DFT results

We ran DFT-HSE06 on Zn at the Al position (Zn_Al) in zinc-blende AlP (1 out of 27) and found that its computed widest gap near the Fermi level is 1.990 eV, its computed gap between filled and empty levels is 0.000 eV and its largest spin moment on one atom is 0.059 μB. In the lab, undoped AlP (zincblende, F-43m) shows a band gap of 2.52 eV (300 K, indirect). When hexagonal W₂S₃Se (space group P-6m2, #187) is calculated with r2SCAN+rVV10, the computed widest gap near the Fermi level is 0.588 eV and the computed gap between filled and empty levels is 0.588 eV. We ran HSE06@PBE on a Rb-on-K substitution (20-fold site) in glaserite K3NaS2O8 (on 1 of 9 sublattice sites) and found that its computed widest gap near the Fermi level is 7.394 eV and its computed gap between filled and empty levels is 7.394 eV. We ran DFT (LDA) on orthorhombic Sn₂GeSiO₈ (space group Cmmm, #65) and found that its computed widest gap near the Fermi level is 1.204 eV and its computed gap between filled and empty levels is 1.204 eV. When Ge at the N position (Ge_N) (site 2 of 4) in α-Si₃N₄ (1 out of 16) is calculated with revTPSS (remark: doubtful: the moment doesn't fit the electron count, so bands are partly filled on this k-mesh), the computed widest gap near the Fermi level is 1.446 eV and the computed gap between filled and empty levels is 0.000 eV. In the lab, undoped Si3N4 (P31c) shows an optical gap of 5.6 eV (powder, diffuse reflectance edge). We ran HSE06@PBE on tetragonal BeZnO₂ (space group I-42d, #122) and found that its computed widest gap near the Fermi level is 4.460 eV and its computed gap between filled and empty levels is 4.460 eV. When As at the S position (As_S) in rhombohedral GaS (space group R-3m, #166) ((0001)-oriented, in-plane biaxial strain of +2.4%, 1 of 32 sites doped) is calculated with r2SCAN+D4, the computed widest gap near the Fermi level is 1.126 eV and the computed gap between filled and empty levels is 0.000 eV. When GaS (3-layer polytype, R-3m) is measured, the band gap is 2.55 eV (film, room-temperature photoluminescence). We ran PBE+D3 on N substituting for O (site 5 of 6) in SnSiO4 (space group P2) (4.17% N) and found that its computed widest gap near the Fermi level is 1.441 eV and its computed gap between filled and empty levels is 0.985 eV. We ran PBE+D3(BJ) on Cl substituting for S in 2H-WS2 (space group P63/mmc) (under +3% of biaxial strain in the (0001) plane, 1 in 16) (remark: doubtful) and found that its computed widest gap near the Fermi level is 0.460 eV. In experiments on undoped WS2 (P63/mmc), the band gap is 1.4 eV (indirect, bulk). We ran PBE+D3 on a neutral vacancy on the Si sublattice (V_Si) (site 3 of 3) in rhombohedral SnSi₅C₆ (space group R3, #146) (24 atoms per supercell) (remark: doubtful: the moment doesn't fit the electron count, so bands are partly filled on this k-mesh) and found that its computed widest gap near the Fermi level is 1.552 eV and its computed gap between filled and empty levels is 0.000 eV. We ran PBE0@PBE on rock-salt CaSe and found that its computed widest gap near the Fermi level is 3.843 eV and its computed gap between filled and empty levels is 3.843 eV. Measurements on it find a band gap of 3.85 eV. We ran r2SCAN+rVV10 on a neutral vacancy on the Cl sublattice (V_Cl) (2-fold site) in triclinic HfCl₄ (space group P-1, #2) (30 atoms per supercell) and found that its computed widest gap near the Fermi level is 2.520 eV and its computed gap between filled and empty levels is 1.446 eV. We ran r2SCAN+D4 on Sb at the Mg position (Sb_Mg) (site 2 of 3) in trigonal Mg₃Cd₃SeTe₅ (space group P3m1, #156) (1 out of 9) (remark: doubtful: the moment doesn't fit the electron count, so bands are partly filled on this k-mesh) and found that its computed widest gap near the Fermi level is 1.153 eV and its computed gap between filled and empty levels is 0.000 eV. When a neutral vacancy on the Se sublattice (V_Se) (next to 3 Bi and 3 Sb) in a sheet of Bi₂Sb₂Se₃Te₃ (20 atoms per supercell) is calculated with HSE06@PBE, the computed widest gap near the Fermi level is 0.835 eV and the computed gap between filled and empty levels is 0.835 eV. We ran DFT-HSE06 on a neutral vacancy on the Ge sublattice (V_Ge) in rhombohedral SnGeSeTe (space group R3m, #160) (28 atoms per supercell) and found that its computed widest gap near the Fermi level is 0.771 eV and its computed gap between filled and empty levels is 0.000 eV. When chalcopyrite MgSiN₂ is calculated with HSEsol, the computed widest gap near the Fermi level is 4.666 eV and the computed gap between filled and empty levels is 4.666 eV. In the lab, MgSiN2 (wurtzite-type superstructure, orthorhombic, Pna21) shows a band gap of 5.6 eV (powder, X-ray absorption and emission spectroscopy).